When Fe2Ca2O5 (Pnma) is measured, a = 5.39, b = 14.68, c = 5.64 Å (diffraction, on the paper's own axes). According to rev-vdW-DF2, brownmillerite Fe$_2$Ca$_2$O$_5$ has a cell parameter a of 5.433 Å, a unit cell dimension b of 14.707 Å and a c-axis length of 5.540 Å.
In experiments on Cr2O3 (R-3c), the refractive index is 2.5 (at 671 nm). According to r²SCAN+U with independent particles and HSE06's gap, at long wavelengths, Cr$_2$O$_3$ in R$\bar{3}$c, rhombohedral (after r2SCAN+U structural relaxation) has a refraction index of 2.26 and a Δn of 0.0295.
At the PET-OMat (a learned potential that was trained on PBE), at its own relaxed structure and not DFT's level, Heusler Ru2MnSi in Fm-3m shows a ΔH$_f$ of -0.4 eV atom⁻¹.
Experiment gives Fe2O3 (R-3c) a saturation moment per atom of 0.002 μB (α (hematite), in a saturating field, along perpendicular to [111], weak ferromagnetic moment of canted antiferromagnet). According to PBE0, α-Fe$_2$O$_3$ in R$\bar{3}$c, rhombohedral (remark: in its own antiferromagnetic order) has a total magnetic moment per atom of 0.0 μB/atom.
Experimentally, CdYCsSe3 (Cmcm) has a = 4.239, b = 15.819, c = 11.064 Å (153 K, diffraction, on the paper's own axes). At the revPBE level, CdYCsSe$_3$ in Cmcm, orthorhombic shows a cell parameter a of 4.355 Å, a unit cell dimension b of 16.798 Å and a c-axis length of 11.348 Å.
Measurements on GeS (Pnma) find a band gap of 1.69 eV (orthorhombic layered, 80 K, optical absorption). According to vdW-DF2, orthorhombic GeS in Pnma, orthorhombic has a calculated band gap E$_g$ of 1.6 eV.
Experimentally, ZnS (F-43m) has a formation enthalpy of -206.1 kJ/mol. At the r²SCAN level, cubic ZnS shows a ΔH$_f$ of -1.0 eV atom⁻¹.
At the r²SCAN level, Ca3Cr2Si3O12 in Ia-3d (remark: in its own antiferromagnetic order) shows a total magnetic moment per atom of 0.0 μB/atom.